First-principles data

InGa<sub>2</sub>Al<sub>2</sub>As<sub>5</sub> [Cm], +2% uniaxial deformation along [010]
functional: PBEsol
directionally averaged hole effective mass (harmonic mean): 0.092 mₑ
elastic strain energy: 3.118 meV/atom
uniaxial tensile stress (negative in compression): 1.862 GPa

Cu<sub>2</sub>PbGeS<sub>4</sub> [I-4], +2.4% biaxial strain parallel to (001)
functional: WC
remark: doubtful
CBM effective mass: 0.40 mₑ

AlB<sub>4</sub>N<sub>3</sub>As<sub>2</sub> [Cm]
functional: PBE0@PBE
calculated minimum vertical band gap: 2.639 eV

Ga<sub>5</sub>P<sub>2</sub>As<sub>3</sub> [Cm], +4.5% uniaxial deformation along [100]
functional: PBEsol
distance from P to its farthest first-shell neighbor: 2.436 angstrom
mean transverse strain ε<sub>trans</sub>: -0.797 %

RbNi<sub>2</sub>F<sub>5</sub> [Imma]
functional: PBE+U
volume per atom: 15.4 Å^3/atom

ZrTi<sub>3</sub>NbN<sub>5</sub> [I4mm], +2.4% biaxial strain parallel to (001)
functional: CHGNet 0.3.0 (machine-learned potential)
volume per atom: 10.8 Å^3/atom

SnZnTe2, sheet
functional: PBEsol
CBM effective mass: 0.30 mₑ

MoGeSi [I4mm]
functional: LDA
mean density of states in a window of roughly ±0.2 eV centred on E<sub>F</sub>: 0.122 states/eV per atom

tetragonal SrC<sub>2</sub> [I4/mmm]
functional: optB88-vdW
elastic stiffness c11: 89.76 GPa
elastic stiffness c12: 29.80 GPa
elastic stiffness c13: 14.42 GPa
elastic stiffness c33: 196.5 GPa
elastic stiffness c44: -0.40 GPa

anatase TiO<sub>2</sub> [I4<sub>1</sub>/amd], +1% biaxial strain parallel to (001)
functional: PBEsol
out-of-plane strain ε<sub>⊥</sub> for the (001) orientation: -1.466 %

ZrWN [P3m1], cell parameters taken from ZrWC
functional: SCAN
mean density of states in a window of roughly ±0.2 eV centred on E<sub>F</sub>: 0.391 states/eV per atom
⟨v<sub>F</sub>⟩: 5.811 10⁵ m/s

antifluorite Mg<sub>2</sub>Pb
functional: PW91
mean density of states in a window of roughly ±0.2 eV centred on E<sub>F</sub>: 0.089 states/eV per atom

GaIn6P7 [R3m]
functional: PBE
directionally averaged hole effective mass (harmonic mean): 0.158 mₑ

Sc<sub>3</sub>BN<sub>4</sub> [P3m1]
functional: GW (G0W0 from PBEsol)
calculated VBM–CBM gap: 2.86 eV

rock-salt TiN [Fm-3m]
functional: MS2
remark: doubtful: it includes the strain energy of another functional's geometry
E<sub>form</sub>: -1.82 eV per atom
lab value: formation enthalpy -1.744 eV/atom (NaCl type)

Zn<sub>2</sub>NCl [P-4m2]
functional: MACE-MPA-0 (machine-learned potential)
remark: without LO-TO splitting
top zone-centre optical mode: 490 1/cm

LiPd<sub>2</sub>FeO<sub>4</sub> [C2/m], +2% biaxial strain parallel to (010)
functional: PBE
volume per atom: 10.9 Å^3/atom

Ba<sub>2</sub>ZrTiO<sub>6</sub> [Fm-3m]
functional: PW91
calculated minimum vertical band gap: 2.319 eV

K<sub>2</sub>O [Fm-3m]
functional: PET-MAD-S 1.6 (machine-learned potential)
volume per atom: 21.5 Å^3/atom
lab value: volume 22.22 Å³/atom (diffraction)

Y<sub>3</sub>InGa<sub>3</sub>AlN<sub>8</sub> [Pm], +1% uniaxial deformation along [001]
functional: PBE
calculated minimum vertical band gap: 1.619 eV

Ta2O5 [Cmmm], -1% biaxial strain in the (100) plane
functional: PBE
frequency of the lowest Γ-point optical mode (negative values denote imaginary frequencies): -56.85 1/cm
mean clamped-ion dielectric constant: 5.390
mean long-wavelength refractive index: 2.322
lab value: unstrained Ta2O5 (phase not stated): electronic permittivity 4.84 (refractive index squared), refractive index 2.28 (at 400 nm)

CrTaNbC<sub>3</sub> [Amm2], spins antiparallel between neighbouring (100) planes
functional: PBEsol
calculated VBM–CBM gap: 0.00 eV

VTaO<sub>4</sub> [Cmc2<sub>1</sub>]
functional: r2SCAN
remark: doubtful: it includes the strain energy of another functional's geometry
E<sub>form</sub>: -2.78 eV per atom

Sc<sub>2</sub>GaAlO<sub>6</sub> [P-6m2], [1-100] axis strained by -2.25%, remaining dimensions unchanged
functional: LDA
calculated minimum vertical band gap: 3.412 eV

Ba<sub>3</sub>CdSn<sub>4</sub>O<sub>12</sub> [Pmm2]
functional: PBEsol
directionally averaged hole effective mass (harmonic mean): 1.661 mₑ

Mg14SiSb [Amm2]
functional: PBE
E<sub>form</sub>: 0.01 eV per atom

Mg<sub>3</sub>Cd<sub>3</sub>Zn<sub>2</sub>S<sub>8</sub> [C2/m], pressurized to 4.5 GPa
functional: PBE
directionally averaged hole effective mass (harmonic mean): 0.528 mₑ

VAsCl [Amm2], -1.6% uniaxial deformation along [001]
functional: PBE+D3(BJ)
a-axis length: 13.27 angstrom
cell parameter along the b axis: 3.136 angstrom
c: 5.066 angstrom
theoretical density: 5.083 g/cm^3
average nearest-neighbor distance: 2.468 angstrom
minimum distance from Cl to its nearest neighbors: 2.365 angstrom

BaCdMn<sub>2</sub>O<sub>6</sub> [P-6m2]
functional: PBE
E<sub>form</sub>: -1.71 eV per atom

Pb<sub>3</sub>C<sub>2</sub>Ge [I-4m2]
functional: LDA
calculated VBM–CBM gap: 0.00 eV

CdCl<sub>2</sub> [R-3m], +2% biaxial strain parallel to (0001)
functional: PBE+D3(BJ)
remark: doubtful
extraordinary minus ordinary refractive index: -0.186

K4OI2 [I4/mmm], +2% biaxial strain in the (100) plane
functional: PET-OMat-S+D3(BJ) (machine-learned potential)
volume per atom: 35.2 Å^3/atom